Computed values

Within vdW-DF-cx, Ti3AlC2 (titanium aluminum carbide 312) (P63/mmc) ((11-20) plane strained biaxially by -3%) is found to have a calculated band gap of 0.00 eV. Measurements on unstrained Ti3AlC2 (MAX phase, P63/mmc) find a band gap of 0 eV (a metal, no gap). Within M11, ferroelectric lithium tantalate is found to have a calculated band gap of 11.00 eV. In the lab, it shows a band gap of 4.7 eV. HfNi4V (Pmmn) was studied in hybrid DFT (HSE06), where its calculated band gap equals 0.00 eV. gurimite (barium orthovanadate) ((0001) plane strained biaxially by -2%) was studied in GW (G0W0 from r²SCAN), where its calculated band gap equals 6.29 eV. In the lab, unstrained Ba3V2O8 (R-3m) shows a band gap of 3.8 eV (powder, diffuse reflectance). Within hybrid DFT (HSE06), BeHg2Te4Zn (R3m) is found to have a calculated band gap of 0.93 eV. Within DFT (r2SCAN), AuCoSn (I4/mmm) (pressurized to 3 GPa) is found to have a calculated band gap of 0.00 eV. Within r²SCAN+D3(BJ), YSeF (yttrium fluoroselenide) (C2/m) is found to have a calculated band gap of 2.82 eV. HfSe2Te2V (P-3m1) was studied in PBEsol+DMFT, where its calculated band gap equals 0.00 eV. Co2In3Mn (P4/mmm) was studied in hybrid DFT (HSE06), where its calculated band gap equals 0.00 eV. 1T-TiS2 (P-3m1) was studied in vdW-DF2, where its calculated band gap equals 0.20 eV. Experiment gives it a band gap of 0.17 eV (1T). InAl5SbAs5 (P3m1) (at 2 GPa) was studied in PBE0, where its calculated band gap equals 1.95 eV. Within hybrid DFT (HSE06), Ba2HgAs2 (Cmc21) (-0.8% biaxial strain in the (001) plane) is found to have a calculated band gap of 0.64 eV. C4HfSi3 (P-43m) (ordering with Imm2 symmetry, 50% of pairs unlike) was studied in AK13, where its calculated band gap equals 2.09 eV. Within DFT (r2SCAN), GaMnNi (P63/mmc) is found to have a calculated band gap of 0.00 eV. Within B3LYP, wurtzite cadmium telluride ((10-10) plane strained biaxially by +1.6%) is found to have a calculated band gap of 1.51 eV. In the lab, CdTe (P63mc) shows a band gap of 1.47 eV (film, UV-Vis absorption). C3H5NSe2 (P-1) was studied in r²SCAN+D4, where its calculated band gap equals 2.87 eV. Ca3O6Sc2 (I4/mmm) was studied in DD-PBE0, where its calculated band gap equals 5.06 eV. Within hybrid DFT (HSE06), InSb (indium(III) antimonide) (P42/mnm) is found to have a calculated band gap of 0.35 eV. Measurements on InSb (cubic, F-43m) find a band gap of 0.18 eV (300 K). Within AM05, AsPdRu (F-43m) is found to have a calculated band gap of 0.00 eV. As2O2Se3Sr2 (C2/m) (same cell size and shape as Sr2Sb2O2Se3) was studied in DFT-PBEsol, where its calculated band gap equals 0.72 eV. Cs2KMg2Te4Tl (Cm) (under +4.5% shear between [100] and [010]) was studied in hybrid DFT (HSE06), where its calculated band gap equals 2.34 eV. Within LAK, SbSeSn2Te2 (Pm) is found to have a calculated band gap of 0.00 eV. Within DFT (r2SCAN), Co5Fe7Pt2 (P4/mmm) is found to have a calculated band gap of 0.00 eV. Within hybrid DFT (HSE06), SiO2 (Pnma) is found to have a calculated band gap of 8.07 eV. When SiO2 (quartz, P3121) is measured, the band gap is 9.0 eV (approximate). Within DFT (LDA), Hf2NbSe2Te4 (P3m1) is found to have a calculated band gap of 0.00 eV. Within r²SCAN+D3(BJ), Br6C3 (P-1) is found to have a calculated band gap of 2.48 eV. BaGa6 (Cmcm) was studied in hybrid DFT (HSE06), where its calculated band gap equals 0.00 eV. Within r²SCAN+rVV10, NbNi2 (Immm) (under +1.2% shear between [001] and [100]) is found to have a calculated band gap of 0.00 eV. CrPt4 (P-1) ((100) plane strained biaxially by -2.4%) was studied in DFT (LDA), where its calculated band gap equals 0.00 eV. Within DFT (r2SCAN), Al4GaN2P3 (I-4m2) (+1% uniaxial deformation along [001], cell otherwise fixed) is found to have a calculated band gap of 0.20 eV. HgO (mercury oxide) (P3221) was studied in r²SCAN0, where its calculated band gap equals 3.02 eV. Measurements on HgO (Pnma) find a band gap of 2.21 eV (300 K). Within optB88-vdW, In2SSe2 (R3m) (remark: doubtful: the gap is so narrow that the bands may be crossed or inverted) is found to have a calculated band gap of 0.13 eV.